Calculated properties

r2SCAN+U shifted to the HSE06 gap predicts that NiPd2F9 (P321) has a refractive index n (λ → ∞) of 2.98, an ε∞ of 8.90, an optical birefringence (λ → ∞) of 1.169, a birefringence value (Δn) at λ = 589 nm of 1.427, an E_onset (direct absorption, α = 1/μm) of 0.72 eV and a computed absorption edge offset above Eg of 0.00 eV.
DFT-r2SCAN predicts that tetragonal V5Zn2 (I4/mmm) has an average partial charge on vanadium by Bader partitioning of 0.15 e and an average partial charge on zinc by Bader partitioning of -0.38 e.
DFT-r2SCAN gives the 193Ir Mössbauer resonance in monoclinic La2Ir3Al9 (C2/c) an average Mössbauer isomer shift (IS) referenced to iridium metal of 0.30 mm/s.
r2SCAN+rVV10 gives RbInSiTe4 (P21/m) a NN Si–Te separation of 2.52 Å, a NN In–Te separation of 2.78 Å and a NN Rb–Te separation of 3.73 Å.
r2SCAN+rVV10 predicts that monoclinic RbCaSnCl5 (C2/c) has an energy above the hull (EAH) of 80 meV per atom, a cohesive energy Ec of 3.67 eV/atom, a density ρ of 2.70 g/cm3 and an E_form (SOC) of -2.034 eV/atom.
r2SCAN+rVV10 predicts that triclinic Na3Fe(NH3)(CN)5·7H2O (P-1) has a volume per atom of 9.6 Å^3/atom. In experiments on it, the volume is 10.20 Å³/atom (diffraction).
DFT-r2SCAN gives orthorhombic NbCoPt2 (Pmmn) an average partial charge on niobium by Bader partitioning of 1.59 e, an average partial charge on cobalt by Bader partitioning of 0.24 e and an average partial charge on platinum by Bader partitioning of -0.91 e.
DFT-r2SCAN predicts that trigonal Li2IrCuH6 (P-3m1) has a magnitude of the Cu quadrupole coupling constant of 56.0 MHz, a frequency of the uppermost Cu NQR line of 28.0 MHz, a Vzz at the H nucleus of 1.09 ×10²¹ V/m², an asymmetry parameter of the electric field gradient at H of 0.21, a magnitude of the H quadrupole coupling constant of 0.075 MHz and a frequency of the uppermost H NQR line of 0.060 MHz.
DFT-r2SCAN predicts that tetragonal HfZr3Zn2 (P4/mmm) has a shear modulus μ of 39.9 GPa, an E-modulus of 106 GPa, a Poisson ratio (ν) of 0.33, a density ρ of 8.07 g/cm3, a modulus of hydrostatic compression of 106 GPa and an A^U of 4.4.
DFT-r2SCAN gives tetragonal FeNiAl2 (P4/mmm) a PDOS(EF) of iron 3d orbitals per eV per atom of Fe of 0.58, a PDOS(EF) of nickel 3d orbitals per eV per atom of Ni of 0.45 and a PDOS(EF) of aluminum 3p orbitals per eV per atom of Al of 0.11.
DFT-r2SCAN gives Mn2Ni5Sn (Pbam) an unscreened plasma frequency of 4.15 eV, a Fermi velocity vF (rms) of 4.72 ×10⁵ m/s, a λ × ρ0 of 16.3 ×10⁻¹⁶ Ω m², a min. plasma freq. of 3.81 eV, a maximum plasma frequency of 4.60 eV and a resistivity scaling figure of merit ρλ for the best axis of 12.0 ×10⁻¹⁶ Ω m².
DFT-r2SCAN gives tetragonal Nb4WIr5 (P4/mmm) an average partial charge on niobium by Bader partitioning of 1.20 e, an average partial charge on tungsten by Bader partitioning of 0.97 e and an average partial charge on iridium by Bader partitioning of -1.16 e.